Calculated properties

With r²SCAN, we obtain for tetragonal IrCa₂H₅ in I4mm, tetragonal (remark: without LO-TO splitting) a highest zone-center phonon of 2036 cm-1.
In experiments on V2O5 (layered V2O5 (PDF 41-1426), Pmmn), the highest zone-centre phonon is 996 cm⁻¹ (powder, operando Raman spectroscopy). Calculations on V2O5 in P212121 with r²SCAN (remark: without LO-TO splitting) yield a highest zone-center phonon of 1041 cm-1.
With r²SCAN, we obtain for tetragonal InCsF₄ in P4/mbm, tetragonal (remark: without LO-TO splitting) a highest zone-center phonon of 567 cm-1.
Experiment gives WMgO4 (P2/c) a highest zone-centre phonon of 916.8 cm⁻¹ (wolframite, single crystal, Raman scattering). Calculations on monoclinic WMgO₄ with r²SCAN (remark: without LO-TO splitting) yield a highest zone-center phonon of 921 cm-1.
When Nb2O5 (C2/m) is measured, the highest zone-centre phonon is 995 cm⁻¹ (N, 298 K). Calculations on R-Nb2O5 in C2/m with r²SCAN+rVV10 (remark: without LO-TO splitting) yield a highest zone-center phonon of 831 cm-1.
With r²SCAN+rVV10, we obtain for Ti2O3(CNO)2 in Cm (remark: without LO-TO splitting) a highest zone-center phonon of 2252 cm-1.
With HSE06, we obtain for cubic BiLiCs₂F₆ in Fm3̄m, cubic (remark: without LO-TO splitting) a highest zone-center phonon of 432 cm-1.
With PBEsol, we obtain for tetragonal V₂BiSmO₈ in I4̄m2, tetragonal (remark: without LO-TO splitting) a highest zone-center phonon of 877 cm-1.
Calculations on orthorhombic Be₇SiN₆ in Pmn2₁, orthorhombic with PBEsol (remark: without LO-TO splitting) yield a highest zone-center phonon of 1088 cm-1.
With r²SCAN, we obtain for CaMgAsH in P3m1 (remark: without LO-TO splitting) a highest zone-center phonon of 1157 cm-1.
With r²SCAN, we obtain for tetragonal AgNaS in P4/nmm, tetragonal (remark: without LO-TO splitting) a highest zone-center phonon of 253 cm-1.
Calculations on rhombohedral CdCN₂ in R3̄m, rhombohedral with r²SCAN+D4 (remark: without LO-TO splitting) yield a highest zone-center phonon of 2049 cm-1.
As measured, CdGa2Se4 (I-4) has a highest zone-centre phonon of 257 cm⁻¹ (single crystal, room-temperature Raman). With r²SCAN+rVV10, we obtain for defect chalcopyrite CdGa2Se4 in I-4 (remark: without LO-TO splitting) a highest zone-center phonon of 259 cm-1.
Calculations on orthorhombic Zn₂NBr in Pna2₁, orthorhombic with r²SCAN+rVV10 (remark: without LO-TO splitting) yield a highest zone-center phonon of 711 cm-1.
With r²SCAN, we obtain for tetragonal NbTiScO₆ in P4₂, tetragonal (remark: without LO-TO splitting) a highest zone-center phonon of 832 cm-1.
Calculations on monoclinic WO₃ in Cc, monoclinic with r²SCAN (remark: without LO-TO splitting) yield a highest zone-center phonon of 1005 cm-1.
As measured, VHoO4 (I41/amd) has a highest zone-centre phonon of 891 cm⁻¹ (Raman). With PBEsol, we obtain for scheelite VHoO₄ (remark: without LO-TO splitting) a highest zone-center phonon of 834 cm-1.
With r²SCAN, we obtain for CsGaO2 in Cm (remark: without LO-TO splitting) a highest zone-center phonon of 844 cm-1.
Calculations on tetragonal CuSrSeF in P4/nmm, tetragonal with r²SCAN (remark: without LO-TO splitting) yield a highest zone-center phonon of 305 cm-1.
Calculations on cubic PtRa₄Se₃ in Pm3̄m, cubic with r²SCAN+rVV10 (remark: without LO-TO splitting) yield a highest zone-center phonon of 117 cm-1.
Calculations on rhombohedral Bi₃KO₆ in R3, rhombohedral with r²SCAN (remark: without LO-TO splitting) yield a highest zone-center phonon of 595 cm-1.
With r²SCAN+rVV10, we obtain for tetragonal GaLaN₂ in I4̄2d, tetragonal (remark: without LO-TO splitting) a highest zone-center phonon of 651 cm-1.
As measured, WZnBa2O6 (Fm-3m) has a highest zone-centre phonon of 822 cm⁻¹ (powder, Raman). Calculations on cubic WZnBa₂O₆ in Fm3̄m, cubic with r²SCAN (remark: without LO-TO splitting) yield a highest zone-center phonon of 813 cm-1.
With r²SCAN+rVV10, we obtain for orthorhombic ordered Mg₀.₅Cd₀.₅SiAs₂ in P222₁, orthorhombic (remark: without LO-TO splitting) a highest zone-center phonon of 421 cm-1.